Within DFT (r2SCAN), neutral V_{As} (site 1 of 6) in AlAs3In2 (space group P3m1, #156) (48-site supercell) is found to have a maximum local spin moment of 0.072 Bohr magnetons.

Within SevenNet-0 (machine-learned potential), N substituting for O in OsO3 (space group Pm-3m) (1 in 24) is found to have an energy of substitution of 2.9 eV.

As measured, Cd0.5Zn0.5S0.5Se0.5 (wurtzite, P63mc) has a band gap of 2.45 eV (film, 300 K, optical transmission). Within PBEsol+D3(BJ), CdZnSSe (space group P3m1) is found to have a calculated widest gap in the density of states around EF of 0.729 eV and a calculated electronic gap between occupied and empty levels of 0.729 eV.

Within hybrid DFT (HSE06), neutral V_{Li} in CrLiO2 (space group C2/m, #12) (32-site supercell) (remark: doubtful) is found to have a total magnetization of the cell of 0.499 Bohr magnetons and a maximum local spin moment of 2.858 Bohr magnetons.